Calculated properties

crystal; symmetry; system; measured; theory; calculated Eg [eV]
LuScO4; Cm, monoclinic; on the lattice of LuYO4; -; DFT-HSE06; 5.21
Cu2SnSiS4; I-42m, tetragonal; -; -; DFT-HSE06; 1.21
K2BaSnI6; R3; -; -; DD-r2SCANH; 4.54
Sb2GaP3; R3, rhombohedral; on the lattice of In2GaP3; -; SCAN; 0.00
AlBN2; Cm, monoclinic; -0.5% biaxial strain in the (100) plane; -; rev-vdW-DF2; 2.97
Cd4SSe3; R3m; +2% biaxial strain in the (0001) plane, other dimensions held; -; HISS; 1.89
MgHg2S3; P3m1, trigonal; -; -; DFT-HSE06; 1.03
alpha-Bi2SeO5; -; -; -; r2SCAN+D3(BJ); 3.39
V5Fe; Cmmm, orthorhombic; -; -; DFT-HSE06; 0.00
MgIn2O4; R3m, rhombohedral; -; -; DFT-PBEsol; 1.31
ScAlN2; P-4m2, tetragonal; at 4.5 GPa; -; GW (G0W0 from PBE); 3.11
BaIn2O4; I4_1/amd, tetragonal; on the lattice of BaAu2O4; unstrained BaIn2O4 (monoclinic, P21/c): band gap 2.8 eV (powder, diffuse reflectance); DFT-HSE06; 3.16
Ca8N2Bi2TeSe; Amm2, orthorhombic; -; -; r2SCAN0; 2.31
InGa2AlAsSb3; Cm, monoclinic; -; -; r2SCAN+SOC; 0.46
K3LuBi2O8; P-3m1, trigonal; -; -; DFT-PBEsol; 1.33
Cd2InGa3O8; R-3m, rhombohedral; on the lattice of Zn2InGa3O8; -; DSH; 4.75